Simulation summary

Calculations on InGa2AlSb4 [Cm] with LDA yield a heat of formation of -0.13 eV/atom.

In experiments on HfO2 (phase not stated), the electron affinity is 2.5 eV. With HSE06@PBE, we obtain for the tetragonal HfO2 (100) surface [#137] (8.8 Å thick film) an EA of 1.32 eV.

With rVV10, we obtain for a sheet of Ga4Se3S [Cm] (1 layer) a theoretical minimum direct band gap of 1.845 eV.

Calculations on the tetragonal Fe2Mn (001) surface [#139] (15.9 Å thick film) with PBEsol (remark: doubtful) yield an average nearest-neighbor distance ⟨dNN⟩ of 2.427 Å, a slab thickness between the outermost nuclei of 14.02 Å and a smallest interatomic separation of 2.424 Å.

With RPBE, we obtain for the rhombohedral ordered Cd0.5Zn0.5Te (11-20) surface [#160] (6.6 Å thick film) (remark: doubtful: it includes the strain energy of another functional's geometry) a γ_surf of 0.19 J m⁻².

Calculations on the trigonal LiCuClBr (11-20) surface [#156] (5.8 Å thick film) with PBE yield an E_vac − E_VBM of 5.31 eV.

As measured, CrSiTe3 (R-3) has an ordered moment of 2.8 μB (rhombohedral van der Waals layered, single crystal, for Cr, 2 K, isothermal magnetization). With r²SCAN, we obtain for rhombohedral CrSiTe3 [#148] a hole effective mass (harmonic mean over directions) of 0.782 m0 and a maximum site-projected spin moment of 3.303 μB.

Calculations on the tetragonal Ba2SnO4 (001) surface [#139] (13.4 Å thick film) with HSE06@PBE yield a theoretical minimum direct band gap of 3.836 eV.

With LDA, we obtain for the orthorhombic ordered Y2Se0.5S0.5Te2 (100) surface [#44] (8.9 Å thick film) a theoretical electronic band gap of 0.47 eV.

Calculations on monoclinic ordered Ge0.5Sn1.5SiN4 [#6] with PET-OMAD-S (machine-learned potential) yield a cell volume per atom of 13.7 Å³ per atom.

Calculations on a 2D form of trigonal AuScSSe [#156] (2-layer) with LDA (remark: doubtful) yield a work function φ of 5.41 eV.

Calculations on the (100) surface of TiSi [Cmmm] (5.4 Å film) with LDA yield an electronic DOS in a window of about ±0.2 eV centered on the Fermi energy of 0.978 states/eV per atom.

With PBE, we obtain for the trigonal Zr2NbC2N (10-10) surface [#164] (11.2 Å thick film) an electronic DOS in a window of about ±0.2 eV centered on the Fermi energy of 0.376 states/eV per atom.

With r²SCAN, we obtain for indium at the zinc position (site 2 of 2) in triclinic ordered Sr0.5Ca0.5Zn2P2 [#2] (substituted fraction x = 1/12) a theoretical widest DOS gap near the Fermi level EF of 0.961 eV and a theoretical gap between the highest occupied and lowest unoccupied levels of 0.000 eV.

With rSCAN, we obtain for a (001) film of NbC (about 11 Å thick) an electronic DOS in a window of about ±0.2 eV centered on the Fermi energy of 0.347 states/eV per atom.

Calculations on orthorhombic Sn [#64] with PBE yield an electronic DOS in a window of about ±0.2 eV centered on the Fermi energy of 0.572 states/eV per atom.

With HSE06, we obtain for cubic ordered Sc0.25Al0.75N [#221] a theoretical electronic band gap of 3.43 eV.

With PET-OMat-S (machine-learned potential), we obtain for RhCuAl2 [P4/mmm] a cell volume per atom of 13.4 Å³ per atom.

With PBE+D3(BJ), we obtain for Cl substituting for Se in WVS3Se [P3m1] (11.1% Cl) a unit-cell edge length a of 3.173 Å, a unit-cell parameter c of 12.10 Å, a mean dopant-site bond length (CN = 3) of 2.403 Å and an atomic volume change ΔΩ/Ω0 of -0.287 %.

Calculations on Ca2CdC3N6 [C2/m] with rev-vdW-DF2 yield a heat of formation of -0.66 eV/atom.

Calculations on a 2D form of trigonal NbSSe [#164] (4-layer) with PBE+D3(BJ) yield an electronic DOS in a window of about ±0.2 eV centered on the Fermi energy of 0.871 states/eV per atom.

In the lab, MoN (phase not stated) shows a formation enthalpy of -17 kcal/mol. Calculations on hexagonal MoN [#194] with PET-OMat-S (machine-learned potential) yield a heat of formation of -0.48 eV/atom.

Calculations on orthorhombic FeWCoNi [#67] with PBEsol yield a theoretical electronic band gap of 0.00 eV.

With PBEsol, we obtain for FeB-type LaSi [#62] an electronic DOS in a window of about ±0.4 eV centered on the Fermi energy of 0.809 states/eV per atom.

Calculations on gold at the cadmium position (site 2 of 2) in monoclinic ordered Mg0.2Cd0.8O [#12] (substituted fraction x = 1/12) with PBEsol yield a unit-cell edge length a of 10.81 Å, a length of lattice vector b of 3.222 Å, a unit-cell parameter c of 8.081 Å, a mean dopant-site bond length (CN = 6) of 2.349 Å and an atomic volume change ΔΩ/Ω0 of 0.738 %.

Calculations on monoclinic ordered Sn0.2Si0.3Ge0.5 [#8] with AM05 yield an electronic DOS in a window of about ±0.4 eV centered on the Fermi energy of 0.087 states/eV per atom.

With PBEsol, we obtain for the tetragonal YSc4N5 (110) surface [#87] (5.1 Å thick film) a γ_surf of 2.14 J m⁻².

Calculations on rhombohedral ordered Na0.5Li0.5TaO3 [#146] with LDA yield a cell volume per atom of 10.9 Å³ per atom.

Experiment gives bulk GaP0.4As0.6 (alloy, F-43m) a band gap of 1.91 eV (300 K). With PBEsol+D3, we obtain for the rhombohedral ordered GaP0.4As0.6 (11-20) surface [#160] (3.9 Å thick film) a theoretical electronic band gap of 1.69 eV.

Calculations on sulfur at the arsenic position in trigonal Ga3NPAs [#156] (substituted fraction x = 1/4) with PBEsol yield an electronic DOS in a window of about ±0.4 eV centered on the Fermi energy of 0.089 states/eV per atom.

Experiment gives Mg0.2Zn0.8O (P63mc) an electron affinity of 3.7 eV (film, UPS and UV-vis Tauc gap). With B3LYP, we obtain for the tetragonal ordered Mg0.2Zn0.8O (110) surface [#139] (8.5 Å thick film) an EA of 2.87 eV.

With PET-OMat-S (machine-learned potential), we obtain for the L12 Ni3Fe (111) surface [#221] (6.0 Å thick film) a γ_surf of 2.11 J m⁻².